Computed values

Calculations on the (112̄0) face of tungsten dinitride (P6̄m2) (4.3 Å thick film) with HSEsol yield a calculated E_gap of 0.00 eV.
Calculations on AlInNi₂Zr (Cmmm) with PBE (remark: doubtful: it includes the strain energy of another functional's geometry) yield a formation energy from the elements of -0.35 eV atom⁻¹.
Calculations on NaH (Fm-3m) with r2SCAN yield a hole conductivity effective mass (directional harmonic mean) of 1.539 m₀.
Calculations on a sheet of TaS2 with PBEsol yield a vacuum work function of 5.11 eV.
Calculations on a neutral Ge vacancy defect (next to 3 Ge and 1 Sn) in ordered Sn₀.₂₅Ge₀.₇₅ (P6₃mc) (supercell size: 32 atoms) with PBEsol yield a density of states within about 0.4 eV of the Fermi energy of 0.240 states/eV per atom.
With PET-MAD-S 1.6 (machine-learned potential), we obtain for In substituting for Sn (4-fold site) in SnCSi (P3m1) (1 in 8) a ΔE_sub of 0.24 eV.
With HSE06, we obtain for the (11-20) surface of Al2PAs (R3m) (9.9 Å film) a calculated smallest direct gap of 1.924 eV.
Calculations on the (112̄0) face of HgMgTe₃Zn (P3m1) (9.0 Å thick film) with PBEsol yield a γ_surf of 0.25 J/m2.
With LDA, we obtain for the (112̄0) face of C₂SiTi (P3m1) (6.5 Å thick film) an EA of 3.75 eV.
Calculations on the (11-20) surface of TlPb (R-3m) (10.3 Å film) with LDA yield an average nearest-neighbor distance of 3.273 angstrom, a slab thickness d between the centres of the outermost atoms of 8.297 angstrom and a minimum interatomic distance of 3.239 angstrom.
Calculations on a neutral O vacancy defect (site 2 of 2) in Al₂GaLi₃O₆ (C2/m) (pure-element reservoirs, 48-atom supercell) with PBEsol yield an E_f of 5.97 eV.
With PBE+D3(BJ), we obtain for a substitutional As impurity at the Se site in HfS₅SeZr₂ (P3m1) (1 out of 4) a ΔE_sub of 2.07 eV.
Calculations on Ca2Sn (P63/mmc) with r2SCAN yield a formation energy from the elements of -0.75 eV atom⁻¹.
With LDA, we obtain for a neutral Ti vacancy defect (site 2 of 2) in O₉Pb₃Ti₂Zr (P4mm) (supercell size: 30 atoms) a calculated largest spacing between adjacent energy levels near the Fermi level of 0.718 eV and a calculated energy separation between the highest filled and lowest empty states of 0.293 eV.
With SevenNet-0 (machine-learned potential), we obtain for a neutral Hf vacancy (next to 4 P and 4 Si) in Hf2Si2PI (P4mm) (24-atom cell, from the pure elements) an E_f of 4.71 eV.
Calculations on the (110) surface of half-Heusler LiCdAs (F-43m) (8.9 Å film) with r2SCAN (remark: doubtful: it includes the strain energy of another functional's geometry) yield a γ_surf of 0.57 J/m2.
With LAK, we obtain for a neutral C vacancy defect in CHfN₂Ti₂ (P3̄m1) (pure-element reservoirs, 24-atom supercell) (remark: doubtful: it includes the strain energy of another functional's geometry) an E_f of 1.60 eV.
Calculations on the (010) face of Si₂WZr (Pmc2₁) (5.0 Å thick film) with r2SCAN yield a density of states within about 0.2 eV of the Fermi energy of 0.272 states/eV per atom.
With LDA, we obtain for BiSbSnTe₄ (R3m) an elastic modulus C33 of 55.75 GPa, an elastic modulus C44 of 39.26 GPa and a Hill-averaged Poisson ratio of 0.235.
Calculations on ordered ScGeSbTe₁.₅Se₂.₅ (Pm) with rev-vdW-DF2 yield a formation energy from the elements of -0.67 eV atom⁻¹.
With MACE-MPA-0 (machine-learned potential), we obtain for ordered InP₀.₂₅Sb₀.₇₅ (Amm2) an isotropic aggregate VS of 1.839 km s⁻¹ and an elastic Debye temperature θD of 190.0 K.
Calculations on the (010) face of ordered In₀.₅Ga₀.₅As (Cm) (10.4 Å thick film) with r2SCAN+D3(BJ) yield an EA of 4.05 eV.
With PBE, we obtain for a sheet of MoSSe (P-3m1) (2 layers) an EA of 3.71 eV.
With AM05, we obtain for calcium copper oxychloride (I4/mmm) a calculated E_gap of 0.00 eV. Measurements on Ca2CuO2Cl2 (I4/mmm) find a band gap of 2.0 eV (single crystal, 77 K, scanning tunnelling spectroscopy).